First-principles data

| Crystal | Space group | System | measured | Method | Remark | Result |
|---|---|---|---|---|---|---|
| CdHgZn$_2$Te$_4$ | Cm | - | - | TASK | - | theoretical maximum gap around the Fermi energy 1.292 eV; theoretical HOMO-LUMO energy gap ΔE$_{HL}$ 1.292 eV |
| MgZn$_7$S$_7$Te | P1 | Sb$_{\mathrm{Zn}}$ center (site 3 of 7), 1-in-14 replacement | - | PBEsol | - | theoretical maximum gap around the Fermi energy 1.134 eV; theoretical HOMO-LUMO energy gap ΔE$_{HL}$ 0.000 eV |
| La$_2$H$_2$Cl$_3$I | P3m1 | Br$_{\mathrm{Cl}}$ center (site 2 of 3), 1-in-12 replacement | - | HSE06+D3 | - | theoretical maximum gap around the Fermi energy 4.599 eV; theoretical HOMO-LUMO energy gap ΔE$_{HL}$ 4.599 eV |
| chalcopyrite CuBS$_2$ | - | Te$_{\mathrm{B}}$ center, 1-in-8 replacement | CuBS2 (I-42d): optical gap = 3.61 eV (at an unstated temperature, by diffuse reflectance, on a powder) | HSE06 | doubtful | theoretical maximum gap around the Fermi energy 0.823 eV |
| FrRb$_2$Ag$_3$Sb$_2$ | R$\bar{3}$m | Sb$_{\mathrm{Ag}}^{0}$ center, 32-atom supercell | - | PBEsol | doubtful: the moment doesn't fit the electron count, so bands are partly filled on this k-mesh | theoretical maximum gap around the Fermi energy 0.446 eV; theoretical HOMO-LUMO energy gap ΔE$_{HL}$ 0.000 eV |
| IrGeSe | P$\bar{1}$ | - | - | HSE06 | - | theoretical maximum gap around the Fermi energy 1.441 eV; theoretical HOMO-LUMO energy gap ΔE$_{HL}$ 1.441 eV |
| Ge$_2$N$_2$O | Cm | Sn$_{\mathrm{Ge}}$ center, 1-in-12 replacement | - | TASK | - | theoretical maximum gap around the Fermi energy 4.050 eV; theoretical HOMO-LUMO energy gap ΔE$_{HL}$ 4.050 eV |
| ordered In$_{0.625}$Al$_{0.375}$Sb | Amm2 | Ge$_{\mathrm{Sb}}$ center (site 4 of 6), 1-in-16 replacement | - | r2SCAN+D3(BJ) | - | theoretical maximum gap around the Fermi energy 0.624 eV; theoretical HOMO-LUMO energy gap ΔE$_{HL}$ 0.000 eV |
| Ba$_2$SrCaSe$_4$ | P2/m | As$_{\mathrm{Se}}$ center (next to 3 Ba, 2 Ca and 1 Sr), 1-in-24 replacement | - | PBEsol | - | theoretical maximum gap around the Fermi energy 1.266 eV; theoretical HOMO-LUMO energy gap ΔE$_{HL}$ 0.000 eV |
| wurtzite-stannite Cu$_2$ZnSiSe$_4$ | - | - | band gap = 2.2 eV (wurtz-stannite, indirect, E parallel to c, extrapolated to 0 K) | SG4 | - | theoretical maximum gap around the Fermi energy 0.481 eV; theoretical HOMO-LUMO energy gap ΔE$_{HL}$ 0.481 eV |
| BaAl$_2$S$_2$Se$_2$ | Cccm | O$_{\mathrm{S}}$ center, 1-in-8 replacement | - | PBEsol+D3 | - | theoretical maximum gap around the Fermi energy 3.296 eV; theoretical HOMO-LUMO energy gap ΔE$_{HL}$ 3.296 eV |
| delafossite YCuO2 | R-3m | Ca substituting for Y, 1 in 7 | undoped YCuO2 (phase not stated): optical gap = 3.5 eV | GAM | - | theoretical maximum gap around the Fermi energy 2.643 eV; theoretical HOMO-LUMO energy gap ΔE$_{HL}$ 0.000 eV |
| Mg$_2$Cd$_2$ZnTe$_5$ | Cm | As$_{\mathrm{Te}}$ center (site 1 of 5), 1-in-15 replacement | - | HSE06 | - | theoretical maximum gap around the Fermi energy 1.874 eV; theoretical HOMO-LUMO energy gap ΔE$_{HL}$ 0.000 eV |
| Bi$_3$InSe$_6$ | Cmc2$_1$ | Ga$_{\mathrm{In}}$ center, 1-in-4 replacement | Bi1.5In0.5Se3 (alloy, R-3m): band gap = 0.6 eV (film, optical) | HSE06 | - | theoretical maximum gap around the Fermi energy 1.468 eV; theoretical HOMO-LUMO energy gap ΔE$_{HL}$ 1.468 eV |
| MgMoO$_4$ | Cmcm | - | MgMoO4 (C2/m): optical gap = 4.97 eV (the energy at which the edge's Urbach tails converge, from 100 to 500 K, by optical absorption, on a single crystal) | DD-r2SCANH | - | theoretical maximum gap around the Fermi energy 7.262 eV; theoretical HOMO-LUMO energy gap ΔE$_{HL}$ 7.262 eV |
| Cu$_2$BiInSe$_4$ | I$\bar{4}$2m | V$_{\mathrm{Se}}^{0}$ center, 32-atom supercell | - | HISS | - | theoretical maximum gap around the Fermi energy 1.140 eV; theoretical HOMO-LUMO energy gap ΔE$_{HL}$ 1.140 eV |
| CuPN2 | I-42d | - | - | DSH | - | theoretical maximum gap around the Fermi energy 4.141 eV; theoretical HOMO-LUMO energy gap ΔE$_{HL}$ 4.141 eV |
| AgIn3Sb2Te2 | P-4m2 | - | - | HSE06 | - | theoretical maximum gap around the Fermi energy 0.459 eV; theoretical HOMO-LUMO energy gap ΔE$_{HL}$ 0.459 eV |
| Mg3Cd2Zn3S8 | Pm | Ga substituting for Mg (site 3 of 3), 1 in 6 | - | HSE06 | doubtful | theoretical maximum gap around the Fermi energy 2.084 eV; total spin magnetic moment of the cell 0.250 μ_B; highest spin moment of any atom 0.082 μ_B |
| Cu$_2$SiS$_3$ | Cmc2$_1$ | Fe$_{\mathrm{Si}}$ center, 1-in-6 replacement | undoped Cu2SiS3 (Cc): band gap = 2.56 eV (powder) | TPSSh | - | theoretical maximum gap around the Fermi energy 0.641 eV; total spin magnetic moment of the cell 4 μ_B; highest spin moment of any atom 3.418 μ_B |
| Lu$_2$Te$_3$ | R$\bar{3}$ | V$_{\mathrm{Te}}^{0}$ center, 30-atom supercell | - | PBEsol | - | theoretical maximum gap around the Fermi energy 0.439 eV; theoretical HOMO-LUMO energy gap ΔE$_{HL}$ 0.142 eV |
| Cs3RbTe2 | P-4m2 | neutral Te vacancy, 24-atom cell | - | HSE06 | - | theoretical maximum gap around the Fermi energy 1.591 eV; theoretical HOMO-LUMO energy gap ΔE$_{HL}$ 0.897 eV |
| wolframite-type ScTaO4 | P2/c | Lu substituting for Ta, 1 in 4 | - | HISS | - | theoretical maximum gap around the Fermi energy 3.455 eV; theoretical HOMO-LUMO energy gap ΔE$_{HL}$ 2.518 eV; total spin magnetic moment of the cell 2 μ_B; highest spin moment of any atom 0.823 μ_B |
| beta-cristobalite SiO$_2$ | I$\bar{4}$2d | - | SiO2 (amorphous, fused silica): band gap = 9.0 eV (298 K) | HISS | - | theoretical maximum gap around the Fermi energy 8.539 eV; theoretical HOMO-LUMO energy gap ΔE$_{HL}$ 8.539 eV |